Au (Fm-3m), +3% uniaxial strain along [110] by WC (remark: doubtful) => energy difference ΔE with respect to the unstrained lattice 4.849 meV atom⁻¹
PtAg2 (I4/mmm) by HSE12+SOC => electronic DOS in a window of about ±0.2 eV centered on the Fermi energy 0.277 states/eV per atom, average Fermi velocity 11.69 10⁵ m/s
ZrRh2Li (P4/mmm) by r²SCAN => formation enthalpy -0.64 eV per atom
SiSe2 (Ibam), at 4 GPa by rVV10 (remark: without LO-TO splitting) => highest Γ-point phonon frequency 478 1/cm [experiment: SiSe2 (bulk chain structure of edge-sharing tetrahedra, Ibam) at ambient pressure: highest zone-centre phonon 515 cm⁻¹ (Raman)]
Ni2InF8 (C2/m) by r²SCAN+rVV10 (remark: not the ground state) => average Ni-site bond length (4 nearest neighbors) 1.903 Å
Mg2CdZnTe4 (Cm), +0.75% strain applied along the [010] axis by HSE => calculated lowest direct bandgap 2.311 eV
CaNiSe2 (Cmcm) by r²SCAN (remark: without LO-TO splitting) => highest Γ-point phonon frequency 316 1/cm
HfTi2B6 (P6/mmm), lattice fixed to that of HfZr2B6 by OFR2 => electronic DOS in a window of about ±0.2 eV centered on the Fermi energy 0.150 states/eV per atom
CCl2F2 (Fdd2), at 1.5 GPa by HSE06+D3(BJ) => min. optical phonon freq. at Γ (imag. as negative) 27.27 1/cm
Sr2Mg2Ag4Al3In (Cm) by HSE => formation enthalpy -0.24 eV per atom
Na2PdF6 (P-3m1) by r²SCAN => min. optical phonon freq. at Γ (imag. as negative) -116.9 1/cm, relative permittivity ε_r (electronic contribution, averaged over directions) 2.528, long-wavelength index of refraction (isotropic average) 1.590, refractive index difference n_e − n_o -0.088
NaLiSO4 (I-4) by DFT-LDA => mean atomic volume 12.7 A^3/atom [experiment: NaLiSO4 (P31c): volume 11.83 Å³/atom (296 K, diffraction)]